Simulation summary

compound & space group & case & theory & theoretical bandgap energy [eV] & expt. \\
\hline
SnSi$_8$C & R3m, #160 & under uniaxial strain of -0.8% in the [11$\bar{2}$0] direction & HSEsol & 0.0 & - \\
monoclinic AlNbO4 & C2/m & - & DFT (LDA) & 3.5 & - \\
InAl$_3$N$_4$ & Pm, #6 & - & HSE06@PBE & 3.3 & - \\
double perovskite Sr$_2$CuWO$_6$ & - & (100) in-plane biaxial strain of +1.5%, no out-of-plane cell relaxation & DFT-PBEsol & 0.0 & - \\
Mn$_3$Zn$_{11}$ & Immm, #71 & under biaxial strain of -3% in the (001) plane & DFT-PBEsol & 0.0 & - \\
A-type Y$_2$O$_3$ & - & - & MS0 & 4.7 & Y2O3 (Ia-3): band gap 5.6 eV (approximate value) \\
PtSi$_2$O$_4$ & P2$_1$/c, #14 & - & DFT-HSE06 & 2.0 & - \\
C$_{13}$H$_{10}$N$_4$Se$_5$ & C2, #5 & - & HSE06+D3(BJ) & 1.4 & - \\
Ta$_5$Mo & P$\bar{3}$m1, #164 & - & DFT-PBEsol & 0.0 & - \\
In$_3$NP$_2$ & P3m1, #156 & under biaxial strain of +1.6% in the (0001) plane & DFT-HSE06 & 0.0 & - \\
chalcopyrite AgGaTe$_2$ & - & under biaxial strain of +0.5% in the (001) plane & DFT-PBEsol & 0.3 & unstrained AgGaTe2 (chalcopyrite, I-42d): band gap 1.35 eV \\
PbZnTe$_2$ & C2/m, #12 & - & TASK & 1.0 & - \\
Pt$_3$SSe$_3$Te$_2$ & Cm, #8 & under biaxial strain of +2% in the (001) plane & DFT-PBEsol & 0.0 & - \\
Rb$_2$LiScH$_6$ & Fm$\bar{3}$m, #225 & - & DFT-HSE06 & 4.1 & - \\
Sn2NbSe2Te4 & P3m1 & - & r2SCAN+rVV10 & 0.0 & - \\
ScInO$_3$ & R$\bar{3}$, #148 & - & GW (G0W0@PBE) & 4.5 & - \\
Si$_2$GeSn & Pmm2, #25 & under biaxial strain of +4.5% in the (001) plane & DFT-PBEsol & 0.0 & - \\
Ag$_3$AsS$_4$ & Pmn2$_1$, #31 & (100) in-plane biaxial strain of +2%, no out-of-plane cell relaxation & r2SCAN+D4 & 0.8 & - \\
Nb4W5Ta & P4/mmm & - & rSCAN & 0.0 & - \\
FrKScAgCl$_6$ & F$\bar{4}$3m, #216 & - & DFT-PBEsol & 3.1 & - \\
Hf3Se2Te4 & P-3m1 & - & HSE06+D3(BJ) & 0.0 & - \\
MoH3F3 & R3m & at 4 GPa & DFT (LDA) & 2.3 & - \\
TaPCl & Cm, #8 & under biaxial strain of -2% in the (001) plane & DFT (LDA) & 0.0 & - \\
Ga$_5$P$_3$As$_2$ & C2, #5 & - & DFT-PBEsol & 1.2 & GaAs0.4P0.6 (alloy, F-43m): band gap 2.1 eV (300 K) \\
CaHfN2 & I41/amd & on the lattice of CaTiN2 & DFT-HSE06 & 0.6 & - \\
CTe2 & Pbcn & at 1 GPa & GLLB-SC & 0.9 & - \\
LaRu$_2$Zn$_2$C & P4/mmm, #123 & - & DFT-HSE06 & 0.0 & - \\
NiSi$_2$ & Pnnm, #58 & - & vdW-DF-C09 & 0.0 & - \\
CoCu$_6$Al$_7$ & P2/m, #10 & under biaxial strain of +1.5% in the (001) plane & DFT-PBEsol & 0.0 & - \\
Co5CuIn6 & Cmmm & - & HISS & 0.0 & - \\
Ni$_3$Te$_4$ & R$\bar{3}$m, #166 & - & HISS & 0.0 & - \\
TiO$_2$ & P6$_3$/mmc, #194 & - & GW (G0W0@PBE) & 5.7 & TiO2 (phase not stated): band gap 3.21 eV (approximate) \\